Formula, Space group, System, lab value, Method, Remark, Result
L11 PtAg, No. 166, -, -, PBEsol, without LO-TO splitting, ω_max(Γ) 190 cm^-1
rock-salt strontium selenide, -, "-3.6% biaxial strain in the (001) plane, other dimensions held", -, optB88-vdW, -, E(ε) − E(0) 34.69 meV per atom; mean in-plane stress σ∥ (positive = tensile) -5.511 GPa
CuAu-type InGaP2, -, +1% biaxial strain in the (001) plane, "unstrained InGaP2 (alloy, F-43m): band gap 1.9 eV (295 K)", HSE06@PBE, -, calculated energy gap 1.69 eV
Ti2CSn MAX phase, No. 194, +2% uniaxial strain along [0001], -, PBEsol, doubtful: the result may have an error that comes from the set-up or the analysis, c-axis electron-phonon resistivity at 300 K 26.43 uOhm cm